Calculated properties

CSe (space group Pnma), at 0.5 GPa
functional: SCAN0
theoretical smallest valence-to-conduction band gap at the same k-point: 4.835 eV

tetragonal RuTa, -1.5% uniaxial strain along [001]
functional: DFT-r2SCAN
a: 3.064 Å
cell parameter along the c axis: 3.346 Å
mass per unit volume: 14.90 g/cm^3
average distance from each atom to its closest neighbor: 2.738 Å
minimum first-shell coordination distance d_min of Ta: 2.738 Å
maximum first-shell Ta–neighbour separation r_max: 3.346 Å
measured: unstrained RuTa (L1_0, P4/mmm): density 14.83 g/cm³; unstrained RuTa (P4/mmm): a = 3.053, c = 3.389 Å (diffraction)

ZnBi2 intermetallic (space group P-3m1), +3.6% shear strain between [1-100] and [0001]
functional: DFT-HSE06
theoretical bandgap: 0.00 eV

ZrMo3Se2Te6 (space group P3m1), on the lattice of TiMo3Se2Te6
functional: N12
theoretical bandgap: 0.00 eV

B2PSb (space group P3m1)
functional: AM05
remark: doubtful: it includes the strain energy of another functional's geometry
ΔE_f: 0.12 eV/atom

RhAgP2O8 (space group C2/m), +1% biaxial strain in the (001) plane
functional: DFT-HSE06
max. atomic spin moment m_s: 0.640 Bohr magnetons

titanium tantalum niobium nitride TiTaNbN3 (space group P3m1), at 9 GPa
functional: DFT-r2SCAN
relative volume variation: -2.644 %

Cl5HSi2 (space group P2_1/c), +3.6% uniaxial strain along [001], other dimensions held
functional: rVV10
theoretical bandgap: 4.65 eV

In4SSe (space group P-3m1)
functional: r2SCAN+rVV10
average volume per atom: 25.6 Å3/atom

hafnium zirconium oxide Hf3ZrO8 (space group P-4m2)
functional: GW (G0W0 from PBE)
theoretical smallest valence-to-conduction band gap at the same k-point: 6.062 eV

potassium calcium mercury antimonide KCaHgSb (space group P-43m), on the lattice of KBaHgSb
functional: DFT (LDA)
m_e*: 0.79 m0

GeMo3Si5 (space group C2)
functional: PET-MAD-S 1.6 (machine-learned potential)
K_0: 178 GPa